Q: What does DFT-r2SCAN give for CuMnPO5 [#2]?
A: The energy of formation is -1.94 eV per atom.

Q: What does DFT-PBEsol give for orthorhombic KCNS ([100] axis strained uniaxially by +3%)?
A: The lattice constant a is 6.860 Å, the lattice constant b is 6.476 Å, the lattice constant c is 7.474 Å, the density is 1.944 g/cm³, the mean distance to the nearest neighbour is 1.730 Å and the shortest distance from N to its first shell of neighbours is 1.193 Å.
Measurements on KCNS (Pbcm) find a = 6.66, b = 6.635, c = 7.58 Å (diffraction, on the paper's own axes). Measurements on unstrained KCNS (orthorhombic, Pbcm) find a density of 1.886 g/cm³.

Task: estimate the DFT-r2SCAN result for LaTlS2 [#10] (P2/m site ordering, fraction of unlike pairs = 67%).
Answer: density 6.241 g/cm³ and mean distance to the nearest neighbour 2.967 Å

Task: estimate the DFT-HSE06 result for CsNa2TaSe3O [#8].
Answer: volume 29.9 Å³ per atom